ordered Cs3OI0.5Cl0.5 in No. 187
functional: HSE06@PBE
computed band gap: 3.09 eV

BiSbP2O8 in Pm
functional: hybrid DFT (HSE06)
computed band gap: 4.99 eV

β′-ZnAu, (110) slab, 11.2 Å film
functional: DFT-PBE
computed band gap: 0.00 eV
experimental value: bulk ZnAu (CsCl type, Pm-3m): band gap = 0 eV (a metal, no gap)

ordered SrSe0.5S0.5 in No. 123
functional: HSE06@PBE
computed band gap: 3.34 eV

Hg3Sn in C2/m
functional: PW91
computed band gap: 0.00 eV

Cs2SiCl2F4 in No. 139
functional: HSE06@PBE
computed band gap: 6.99 eV

GeIBr, sheet
functional: DFT (LDA)
computed band gap: 1.83 eV

indium telluride (InTe) in No. 160, two-dimensional crystal, 3 layers
functional: PBE0@PBE
computed band gap: 1.69 eV
experimental value: InTe (P63/mmc): band gap = 2.1 eV (film, 1 layer, scanning tunnelling spectroscopy)